r²SCAN gives Mo5Ni4 (I4/mmm) (-1% uniaxial strain along [110]) a cell volume per atom of 13.3 Å³ per atom.
r2SCAN+D3(BJ) gives TaW3Se8 (P-6m2) (+2% uniaxial strain along [11-20]) a cell volume per atom of 21.2 Å³ per atom.
HSE06 gives Zn₄Ag₅Ta (P4/mmm) a cell volume per atom of 16.3 Å³ per atom.
N12 predicts that ZrIn₄Te₄ (P1̄) (-1% strain applied along the [001] axis) has a cell volume per atom of 30.0 Å³ per atom.
SevenNet-l3i5 (machine-learned potential) predicts that ZnCu (Pmmn) has a cell volume per atom of 13.1 Å³ per atom. In experiments on ZnCu (Pm-3m), the volume is 12.77 Å³/atom (diffraction).
MACE-MPA-0 (machine-learned potential) predicts that AgW (Pm3̄m) (under an applied pressure of 3 GPa) has a cell volume per atom of 16.5 Å³ per atom.
HSE06 gives HgCd₅S₅Te (P3m1) a cell volume per atom of 27.1 Å³ per atom.
mBEEF predicts that In₂LiAsS₂ (I4̄m2) has a cell volume per atom of 24.7 Å³ per atom.
PET-MAD-S 1.6 (machine-learned potential) gives HgCu₂GeTe₄ (Ama2) a cell volume per atom of 29.0 Å³ per atom.
optB88-vdW predicts that GaNiHf₄N₂ (P6̄m2) has a cell volume per atom of 14.9 Å³ per atom.
PET-OMat-S (machine-learned potential) gives MgTa2O6 (P42/mnm) (+3% uniaxial strain along [110]) a cell volume per atom of 12.0 Å³ per atom. Experiment gives unstrained MgTa2O6 (P42/mnm) a volume of 11.38 Å³/atom (diffraction).
PBEsol gives Ga₂Co (Fddd) a cell volume per atom of 13.7 Å³ per atom.
PET-OMat-S (machine-learned potential) gives K₃SbO₄ (P4̄3n) (-4.5% (001) biaxial strain) a cell volume per atom of 20.1 Å³ per atom.
PET-OMat-S+D3(BJ) (machine-learned potential) gives Cd₅Mg₂Te₇ (R3m) a cell volume per atom of 34.2 Å³ per atom.
HSE06 predicts that Zn₂CdPbSe₄ (P3m1) has a cell volume per atom of 28.1 Å³ per atom.
PBEsol predicts that CrCa₂O₄ (I4/mmm) (treated as non-magnetic) has a cell volume per atom of 11.3 Å³ per atom.
PBEsol predicts that Zn₄RuLa (F4̄3m) has a cell volume per atom of 16.3 Å³ per atom.
PET-OMat-S+D3(BJ) (machine-learned potential) gives VMg₂O₃ (Immm) (-2% strain applied along the [010] axis) a cell volume per atom of 9.6 Å³ per atom.
r²SCAN gives HgZnSeTe (Pmn21) (+0.5% uniaxial strain along [100]) a cell volume per atom of 28.6 Å³ per atom.
PBEsol gives Mg4Au3In (P4/mmm) a cell volume per atom of 18.3 Å³ per atom.
PET-MAD-S 1.6 (machine-learned potential) predicts that MgCd₂SSe₂ (P3̄m1) has a cell volume per atom of 21.2 Å³ per atom.
HSE06 predicts that Al₂In₂Cu₄S₆TeSe (P1) (under an applied pressure of 0.5 GPa) has a cell volume per atom of 21.3 Å³ per atom.
LDA predicts that C₁₀H₁₀Br₂O₂ (Cc) (under an applied pressure of 2 GPa) has a cell volume per atom of 9.1 Å³ per atom. Experimentally, C10H10Br2O2 (Cc) at ambient pressure has a volume of 11.84 Å³/atom (295 K, diffraction).
SevenNet-l3i5 (machine-learned potential) gives Zn₃Cu₂Pt₃ (Immm) a cell volume per atom of 14.0 Å³ per atom.
HSE06 predicts that Co₃Si (P6₃/mmc) (+2% strain applied along the [0001] axis) has a cell volume per atom of 10.1 Å³ per atom.
r2SCAN+rVV10 predicts that Ni₁₂Zr₂Si₇ (P3̄) has a cell volume per atom of 12.1 Å³ per atom.
PBEsol gives La2CoRu2Ni (C2/m) a cell volume per atom of 17.0 Å³ per atom.
LDA predicts that AuCa₂O₂I (R3̄m) has a cell volume per atom of 20.0 Å³ per atom.
r2SCAN+D3(BJ) predicts that fluorobenzoic acid (C₇H₅FO₂) (P2₁) has a cell volume per atom of 9.6 Å³ per atom.
LDA gives Sr2SnI6 (R-3m) (at 1 GPa) a cell volume per atom of 38.6 Å³ per atom.
PBEsol predicts that AlGaSTeSe (P1) (-1% (100) biaxial strain) has a cell volume per atom of 25.5 Å³ per atom.
r2SCAN+D3(BJ) predicts that C₄H₁₂Br₆O₄Ta₂ (P1̄) (-4.5% (001) biaxial strain) has a cell volume per atom of 13.7 Å³ per atom. In experiments on unstrained C4H12Br6O4Ta2 (P-1), the volume is 14.38 Å³/atom (100 K, diffraction).